We ran PBEsol on lutetium nickel borocarbide (LuNi2B2C) (I4/mmm) (geometry optimized at the r²SCAN level) and found that its specific Sharvin conductance, (001) plane is 0.718 ×10¹⁵ S/m², its specific Sharvin conductance, (100) plane is 0.727 ×10¹⁵ S/m², its specific Sharvin conductance, (110) plane is 0.789 ×10¹⁵ S/m², its specific Sharvin conductance, (101) plane is 0.740 ×10¹⁵ S/m² and its specific Sharvin conductance, (111) plane is 0.784 ×10¹⁵ S/m².

When a substitutional fluorine impurity (F_O) in amorphous In-Ga-Zn-O of composition In:Ga:Zn = 4:1:1 (O site, original bond lengths 1.82 Å (Ga), 2.11 Å (In), 2.17 Å (In), Fermi energy at the CBM, relative to ½F2 and ½O2) is calculated with r2SCAN (remark: a learned potential made the glass; not checked against measurements; one site in one model; in a larger cell the conduction band may take its electrons), the ΔEf (charge -1) is 1.72 eV.

We ran CCSD(T)//ωB97X-D3(BJ) on gaseous YMe2(OH) (name: hydroxodimethylyttrium) (remark: not checked against measurements) and found that its vertical ionization potential is 8.46 eV, its adiabatic ionization energy is 7.77 eV, its EA_v is 0.47 eV, its adiabatic electron affinity (EA_a) is 0.72 eV and its anion VDE is 0.82 eV.

We ran r²SCAN on r²SCAN+rVV10 geometries on one CH4 molecule in hydrogenated a-C containing 36 atom % H (C96H54 supercell) (at the bottleneck of one simulation cell, centered 1.8 Å from the nearest atom of the unperturbed glass, shortest guest–host contact H···H 1.66 Å) (remark: not checked against measurements; the glass is a bond-switching model; a lower path may be missing) and found that its Ea for permeation (highest transition state on the easiest route through the glass vs. the free gas) is 2.14 eV and its overall diffusion barrier along the optimal minimum-energy path (MEP) through the glass, referenced to the lowest-energy site is 2.13 eV.

When a Be substitutional on Ta in B-tantalum pentoxide (chemical potentials referenced to the elemental phases) is calculated with HSE06 (remark: a hybrid suits this metal reservoir poorly; not checked against measurements), the defect formation energy at mid-gap is 6.04 eV, the most stable charge state with the Fermi level at midgap is -3 e and the defect formation energy ΔHD,q (q = -3, EF = EV) is 13.18 eV.

When a Zn atom (bonded to 4 O; 3.34 Å from the defect) at an O vacancy holding one H (charge -1; as H on metal; the missing O was bonded to 1 In, 1 Ga and 1 Zn; nearest metals Zn at 1.8 Å, In at 2.4 Å, Ga at 2.8 Å, In at 2.9 Å and Zn at 3.0 Å) in amorphous InGaZnO4 of low density (5.53 g/cm³) is calculated with r2SCAN (remark: not checked against measurements; a learned potential made the glass; metals trap two of the electrons, and in HSE06 such forms are almost never as stable as charge +1; includes a lasting rearrangement of the glass; without the cell's charged background, about 0.2 eV higher per unit of positive charge; with the core hole its sign may differ), the Zn 1s binding energy shift without final-state effects, relative to the Zn average in the defect-free film is 0.12 eV and the Zn 1s BE shift (initial state only, same atom, defective minus pristine) is 0.04 eV.

When the aqueous equilibrium [Al(C2H6O7P2)(H2O)5]⁺ ⇌ [Al(C2H5O7P2)(H2O)4] + H2O + H⁺ (ligand, in any protonation state: 1-hydroxyethane-1,1-diphosphonate) is calculated with r²SCAN-D4/SMD//B3LYP-D4 with 12 explicit outer waters (remark: the same calculation in ωB97M-V/SMD missed its lab check; the method's mean absolute error on like measurements is 2.6 log units), the acid ionization constant (pK_a) at 25 °C is -0.8.

We ran LAK + Landauer transport on the fcc Cu(111) / AlAu2-terminated P21/m AuAl(101) junction (lower crystal first, 11:2 ratio of surface cells, max. strain 2.1%, 7° between close-packed directions of adjacent crystals) (remark: the same calculation in r2SCAN missed its lab check on sharp joins of pure metals; an idealized interface) and found that its Sharvin-corrected specific resistance is 0.941 fΩ m², its average probability that an electron coming from the lower Cu is reflected is 60.4 %, its R̄ for electrons incident from the upper AuAl is 23.0 % and its area-normalized Landauer conductance is 0.4426 ×10¹⁵ S/m².

When the reaction NiCp2* → Ni(cyclo[CCHCHCHCH])(Cp)* + H* on Ni/Si-terminated NiSi(111) precovered with 1.3 (Cp) per nm² (cell cross-section 1.54 nm^2) is calculated with harmonic transition-state theory on rev-vdW-DF2 (remark: this method missed its lab check on clean surfaces' barriers; may be too fast, as any rise to the separated fragments isn't counted), the lg(k_fwd/s⁻¹) at 200 °C is 6.4, the lg(k_fwd/s⁻¹) at 300 °C is 7.7 and the lg(k_fwd/s⁻¹) at 400 °C is 8.7.

When SrAuSi3 (I4mm) is calculated with r2SCAN, the unit-cell parameter a is 4.423 angstrom and the lattice parameter c is 9.923 angstrom. As measured, it has a = 4.409, c = 9.947 Å.

We ran r²SCAN+rVV10 on W(CO)6 on clean W(110) (molecular adsorbate, areal density 0.88 nm⁻²) (remark: partly dissociated, with a bond stretched by over 18%; at best metastable, as a reacted form is lower in r2SCAN+rVV10) and found that its d(W_ads–W_surf), shortest is 2.71 angstrom, its shortest C(adsorbate)-W(surface) bond length is 2.02 angstrom, its shortest O(adsorbate)-W(surface) bond length is 2.10 angstrom, its maximum change in W–C bond length upon adsorption is 0.539 angstrom and its maximum change in C–O bond length upon adsorption is 0.240 angstrom.

We ran harmonic transition-state theory on RPBE//rev-vdW-DF2 on the reaction MoH2Cp2* → MoHCp2* + H* on Si-terminated hexagonal MoSi2(10-11) (remark: the surface itself rearranges) and found that its log10(k_rev/s⁻¹) at 300 °C, per site at unit coverages is 9.0.

When an In substitutional on Cu in theta-copper dialuminide is calculated with RPBE (remark: not checked against measurements), the minimum principal component of the elastic dipole tensor (positive = expansive) is 9.9 eV, the middle principal value of the elastic dipole tensor Pij (positive = expands the crystal) is 9.9 eV and the elastic dipole tensor, max. principal value (> 0 for expansion) is 13.3 eV.

When perovskite SrTiO3 with 4 Sr replaced by Ca in a supercell of 8 formula units (single SQS, (001) film under -1% biaxial strain, space group Pm, pseudocubic axes a ≤ b) is calculated with LDA (remark: not checked against measurements; the perovskite cell's tilts and polarity may come from its cation order; for one orientation of the dopants; the cell is polar, so this may be a frozen ferroelectric's response; omits the quantum motion that keeps real SrTiO3 non-polar; includes local shifts around the defects), the point-charge polarization with formal ionic charges is 15.0 μC/cm2.

When a tetragonal PbTiO3(001) thin film (space group P4mm) with palladium (001) top and bottom electrodes shorted together (17 cation planes thick, ending in PbO, fcc Pd strained to fit the film, abrupt single-domain model) is calculated with LDA on r²SCAN+rVV10 geometries (remark: the same calculation in r2SCAN+rVV10 missed its lab check; includes any change in the interface's bonding), the switching-induced shift of the electron injection barrier (P away from minus toward the electrode) is 0.71 eV.

We ran scalar-relativistic r²SCAN on a neutral Ca atom interacting with a neutral Zn atom in vacuum (spin-polarized (unrestricted), lowest state found) and found that its S² expectation value at an internuclear distance of 0.2 Å is 6.01, its S² expectation value at an internuclear distance of 0.25 Å is 2.01, its S² expectation value at an internuclear distance of 0.3 Å is 2.01, its S² expectation value at an internuclear distance of 0.35 Å is 0.00, its S² expectation value at an internuclear distance of 0.4 Å is 0.00 and its S² expectation value at an internuclear distance of 0.45 Å is 0.00.

We ran scalar-relativistic PBE0 on an isolated pair of neutral K and Ta atoms (lowest electronic state found, relative to the separate atoms) (remark: not checked against measurements) and found that its E_int at R = 0.7 Å is 596.4 eV, its E_int at R = 0.8 Å is 361.7 eV and its E_int at R = 0.9 Å is 224.5 eV.

When the band of the rock of SiH2 bonded to Cl and Ge (one mode per cell) at the reacting site after the step SiH2Cl2(g) → SiH2Cl* + Cl* (at neighbouring atoms of two dimers in one row (bare Ge and bare Ge)) on otherwise H-covered Si(001)-2×1 (2.4 nm² cell) is calculated with PBEsol (remark: not checked against measurements; the product may have lower forms), the IIR per cell (E ⊥ surface) is 1.8 km/mol.

When a neutral O atom interacting with a neutral Ne atom in vacuum (collision treated classically, repulsive wall only, lowest state found, as a function of relative translational energy) is calculated with scalar-relativistic Hartree-Fock (remark: not checked against measurements), the cross section for momentum transfer at an energy of 100 eV is 1.51 Å², the cross section for momentum transfer at an energy of 300 eV is 0.817 Å², the cross section for momentum transfer at an energy of 1000 eV is 0.354 Å² and the cross section for momentum transfer at an energy of 3000 eV is 0.127 Å².

We ran r2SCAN on a Ga atom (bonded to 4 O at 1.80 to 1.88 Å) in amorphous Ga-Zn-O with Ga:Zn = 2:1 (sample 1, generated by quenching, no defect introduced) (remark: such values missed their lab check; a learned potential made the glass) and found that its ⁷¹Ga NMR quadrupolar coupling parameter C_Q is 15.0 MHz and its asymmetry parameter of the nuclear quadrupole interaction is 0.48.

We ran scalar-relativistic r²SCAN on a neutral F atom interacting with a neutral Lu atom in vacuum (lowest-energy state found, ratio of the interatomic potential to the unscreened nuclear repulsion) (remark: not checked against measurements) and found that its screening function Φ(R = 0.5 Å) is 0.0504, its screening function Φ(R = 0.6 Å) is 0.0328, its screening function Φ(R = 0.7 Å) is 0.0211, its screening function Φ(R = 0.8 Å) is 0.0136, its screening function Φ(R = 0.9 Å) is 0.00888 and its screening function Φ(R = 1 Å) is 0.00581.

When the reaction [C5H7O2]* + MoCp2H2 → H* + [C5H7O2]MoH(C5H5)2 (MoCp2H2 = bis(cyclopentadienyl)dihydridomolybdenum) at a full inhibitor layer of acetylacetone (enol) (bound by Hacac + OH* → C5H7O2* + H2O; 3.6 per nm²) on OH-terminated amorphous Al2O3 (7.2 OH nm⁻²) (lateral cell area 1.11 nm², under 10 Pa of gas) is calculated with transition-state theory on optB88-vdW//r²SCAN+rVV10 (remark: not checked against measurements; from a constrained structure, not a true saddle; one patch of a glass that a learned potential made; the slab has a lower form; with estimated vibrations), the log10 k_fwd (k_fwd in s⁻¹, adsorbed reactant) at 250 °C is -70.7.

We ran HSE06 (relaxed in HSE06) on an interstitially incorporated O2 molecule in amorphous indium-gallium oxide (In:Ga molar ratio of 1:2) (site bordering a void, molecular O2 with S = 1 for q = 0, O–Ga bond length 2.26 Å, other O without metal bonds) (remark: a learned potential made the glass; not checked against measurements, and a related check on crystals missed; one site in one model) and found that its (0/2−) level's depth below the conduction band minimum is 0.89 eV, its (0/−) level's depth below the conduction band minimum is 1.30 eV and its (−/2−) level's depth below the conduction band minimum is 0.47 eV.

When tetraisopropoxohafnium adsorbed on bare Mo(110) (1.54 nm² cell) is calculated with optB88-vdW//r²SCAN+rVV10 (remark: not checked against measurements), the non-dissociative adsorption energy (negative if bound) is -3.37 eV.

We ran r²SCAN-D4/SMD//B3LYP-D4 with 12 explicit outer waters on the reaction [B(OH)3] + C2H2O4 ⇌ [B(C2O4)(OH)(H2O)] + H2O in aqueous solution (ligand, in any protonation state: oxalate) (remark: not checked against measurements, and ωB97M-V/SMD's mean absolute error on binding constants is 1.8 log units; a species often fell apart among outer waters) and found that its logarithm of the equilibrium constant (log_10 K) at 25 °C is 1.1.

We ran scalar-relativistic r²SCAN on an isolated pair of neutral Li and Ru atoms (lowest electronic state found, the interaction energy over the bare nuclei's repulsion) (remark: not checked against measurements) and found that its screening function Φ(R = 0.1 Å) is 0.472, its screening function Φ(R = 0.125 Å) is 0.407, its screening function Φ(R = 0.15 Å) is 0.353, its screening function Φ(R = 0.2 Å) is 0.276, its screening function Φ(R = 0.25 Å) is 0.224 and its screening function Φ(R = 0.3 Å) is 0.183.

We ran a collision-limit estimate on CCSD(T)//PBE0-D3(BJ) on the gas-phase reaction Ti(NMe2)(OH)3 → Ti(NMe2)(OH)2 + OH (remark: not checked against measurements) and found that its log10 k∞ (s⁻¹), upper bound, 200 °C is -32.0, its log10 k∞ (s⁻¹), upper bound, 300 °C is -23.4 and its log10 k∞ (s⁻¹), upper bound, 400 °C is -17.3.

We ran HSE06 on a Ge dangling bond (backed by two Ge and one O) with P in place of the Ge near the interface of Al2O3 on Ge(001) (depth 0.8 Å in the Ge, upper (001) face against Al2O3, interface 1) (remark: one site in one model; a metastable level; this method missed its lab check) and found that its (-1/-2) charge transition level above the Ge VBM is 0.40 eV.

We ran ωB97M-V//ωB97X-D3(BJ) on the ionizing electron–AlCl(OSiH3) collision in the gas phase that yields the AlCl cation, a neutral SiH3O fragment and 2 free electrons (remark: not checked against measurements) and found that its thermodynamic threshold energy at 0 K is 12.76 eV.

We ran ωB97M-V//ωB97X-D3(BJ) on gaseous PtBr3⁺ (singlet, cation of: platinum tribromide) and found that its electronic energy difference (triplet minus singlet) is 0.15 eV.

We ran r²SCAN with spin–orbit coupling + Boltzmann transport with a constant relaxation time on HgTaS2 (R-3m) (geometry optimized at the r²SCAN level) (remark: the same calculation in r2SCAN missed its lab check on Hall coefficients for a constant mean free path; without dispersion, so weakly bound layers or chains may lie too far apart; the lattice has imaginary phonons at 295 K in one or more functionals; so anisotropic that a polycrystal's value can lie far from the mean) and found that its weak-field ordinary Hall coefficient at 295 K with the magnetic field along the a axis is -1.17 ×10⁻¹⁰ m³/C, its ordinary part of the weak-field Hall coefficient at 295 K for H//c (RH < 0 if electron-like) is -2.83 ×10⁻¹⁰ m³/C and its ordinary Hall coefficient R0 in the weak-field limit at 295 K, averaged over directions (negative for electron-like carriers) is -1.73 ×10⁻¹⁰ m³/C.

When an O atom (bonded to 1 B at 1.37 Å and 1 Si at 1.61 Å with an angle of 129°; bonded to the added B; 4.2 Å into the amorphous SiO2 from the interface) at a Si dangling bond (backed by three O) with B in place of the Si (charge 0; 3.3 Å into the amorphous SiO2 from the interface) in a stack of Si(001)–SiO2 interface is calculated with HSE06 ΔSCF (remark: atoms' shifts narrowly missed their lab check; one small model of the interface), the O 1s binding energy shift with respect to the same atom without the defect is 0.27 eV.